DFT results

According to MS0, tetragonal In$_3$PAs$_2$ (I$\bar{4}$m2, no. 119) has a calculated electronic band gap of 0.25 eV. Experimentally, In3PAs2 (alloy, F-43m) has a band gap of 0.7 eV (0 K, transmission edge and photoluminescence).
At the MACE-MPA-0+D3(BJ) (machine-learned potential) level, Ca3SiO5 (P-43m) (remark: without LO-TO splitting) shows a highest-frequency Γ mode without LO–TO splitting of 910 cm-1.
At the sX-LDA level, tetragonal K$_2$PdH$_2$ (I4/mmm, no. 139) shows a volume per atom of 19.2 Å^3/atom.
At the DFT-HSE06 level, orthorhombic PdSe$_2$F (C222$_1$, no. 20) (+1% uniaxial strain along [100]) shows a density of electronic states g(E) within roughly 0.2 eV on either side of the Fermi level of 0.333 states/eV per atom, an E$_{strain}$ of 0.208 meV/atom and an axial stress under uniaxial loading (tensile positive) of 0.368 GPa.